Mo1 Ru1 Ti2 (P4/mmm) | SCAN | density of states within about 0.2 eV of the Fermi level 0.799 states/eV per atom | mean Fermi velocity 4.829 10⁵ m/s
Cu1 In1 Se1 Si1 Te3 (P1) | PET-OMAD-S (machine-learned potential) (remark: without LO-TO splitting) | highest zone-center phonon frequency 363 cm-1
stannite copper zinc germanium sulfide, uniaxial [001] strain of +2.4% | HSE06 hybrid DFT (remark: without LO-TO splitting) | highest zone-center phonon frequency 386 cm-1
Ag1 Cs4 Cu3 (Pmm2) | r2SCAN meta-GGA | lattice constant a 4.730 Å | lattice constant b 5.430 Å | lattice constant c 12.43 Å | density 4.317 g/cm³ | mean distance to the nearest neighbour 2.987 Å | shortest distance from Cs to its first shell of neighbours 3.414 Å
Cu1 O3 Y1 (R-3c) | MACE-MPA-0 (machine-learned potential) (remark: doubtful: the cell is unstable against strain in DFT) | elastic constant C11 139.4 GPa | elastic constant C12 303.7 GPa | elastic constant C13 114.7 GPa | elastic constant C33 241.1 GPa | elastic constant C44 44.80 GPa
As1 Be1 Cs1 (P-6m2) | DFT (PBEsol) | lowest optical phonon at the zone centre (negative if imaginary) 70.11 cm⁻¹
Ba1 Mg2 O8 Sb2 (R-3) | WC (remark: doubtful: it includes the strain energy of another functional's geometry) | formation energy -1.96 eV/atom
CaNb2O6 (C2/m), +1% biaxial strain in the (001) plane | HSEsol | calculated smallest direct gap 5.289 eV | energy relative to the unstrained cell 1.982 meV/atom | mean in-plane stress, positive in tension 2.352 GPa
Mn1 O1 Zr3 (Pm-3m) | SCAN+rVV10 | density of states within about 0.2 eV of the Fermi level 0.744 states/eV per atom | spin polarisation near the Fermi level -36.35 % | largest spin moment on one atom 3.868 μB
MgPdAu6 (I4/mmm) | DFT (PBEsol) | elastic constant C33 182.5 GPa | elastic constant C44 34.57 GPa | Poisson's ratio (Hill average) 0.406 | longitudinal speed of sound in a polycrystal 3.494 km/s | transverse speed of sound in a polycrystal 1.393 km/s | elastic Debye temperature 184.2 K
H6 K2 O6 Si1 (R-3) | TASK | mean electron effective mass 0.51 m_e
Co1 Ga1 Ru1 Ti1 (F-43m), at 8 GPa | HSE06 hybrid DFT | volume 12.5 Å³/atom
MoSi2-type Ti2Pd, uniaxial [100] strain of -2.25% | HSE06 hybrid DFT | calculated band gap 0.00 eV
Ba2 Bi1 Cd6 Sb1 (Amm2) | DFT (PBEsol) | elastic Debye temperature 170.6 K
Ag1 Ca1 In1 Se3 (Cm) | DFT (PBEsol) | formation energy -0.80 eV/atom
Sr2HfAlO6 (Fm-3m) | MACE-MPA-0 (machine-learned potential) | formation energy -3.14 eV/atom
Au2 Ba1 Te4 Ti1 (I222) | r²SCAN+SOC | formation energy -0.77 eV/atom
GaAl5SbAs5 (P3m1), -4.5% biaxial strain in the (0001) plane | evGW0@r²SCAN | calculated smallest direct gap 1.526 eV
Ba1 Cu2 In1 (R-3m) | HSE06 hybrid DFT | density of states within about 0.2 eV of the Fermi level 0.558 states/eV per atom | mean Fermi velocity 5.418 10⁵ m/s | shear modulus (Hill average) 18.63 GPa | Young's modulus (Hill average) 48.79 GPa | elastic constant C11 97.27 GPa | elastic constant C12 44.50 GPa
SrCaZnTeO6 (Cm) | HSE06 hybrid DFT | bulk modulus 139 GPa
eta-Hf3N2 (R-3m) | HSE06 hybrid DFT (remark: without LO-TO splitting) | highest zone-center phonon frequency 531 cm-1
Au1 In1 Sc2 (P4/mmm), at 0.5 GPa | SCAN | density of states within about 0.2 eV of the Fermi level 0.609 states/eV per atom
S1 Se1 Te2 Zr2 (P3m1) | rVV10 | bulk modulus 32 GPa
palladium silicide (Pd2Si) (R-3m) | rSCAN | formation energy -0.59 eV/atom; vs experimental value: Pd2Si (P-62m): formation enthalpy -240 kJ/mol (298 K)
Ni1 Pd3 Zn2 (P4/mmm) | r2SCAN meta-GGA | lattice constant a 3.045 Å | lattice constant c 8.786 Å | density 10.37 g/cm³ | mean distance to the nearest neighbour 2.595 Å | mean distance from Ni to its 14 nearest neighbours 2.755 Å
potassium lutetium sulfide (KLuS2) (P-3m1) | HSE06 hybrid DFT | volume 25.3 Å³/atom; vs experimental value: KLuS2 (R-3m): volume 24.61 Å³/atom (301 K, diffraction)
La2Y2PSbBi2 (P2/m), +2.4% biaxial strain in the (100) plane, other dimensions held | r2SCAN meta-GGA | density of states within about 0.2 eV of the Fermi level 0.102 states/eV per atom | energy relative to the unstrained cell 14.85 meV/atom | mean in-plane stress, positive in tension 3.015 GPa
N3 O1 Ti4 (Cmmm) | DFT (PBEsol) | volume 9.4 Å³/atom
Pt1 Rb2 (Fm-3m) | r2SCAN meta-GGA (remark: doubtful) | hole mass (harmonic mean over directions) 6.341 m_e
Ga6 La1 Si1 (P4/mmm) | HSE06 hybrid DFT | lowest optical phonon at the zone centre (negative if imaginary) 49.96 cm⁻¹
Hg2 Mg1 S4 Zn1 (Cm) | r2SCAN meta-GGA | formation energy -0.76 eV/atom
ScNbSe4 (C2/m) | MACE-MPA-0 (machine-learned potential) | formation energy -0.95 eV/atom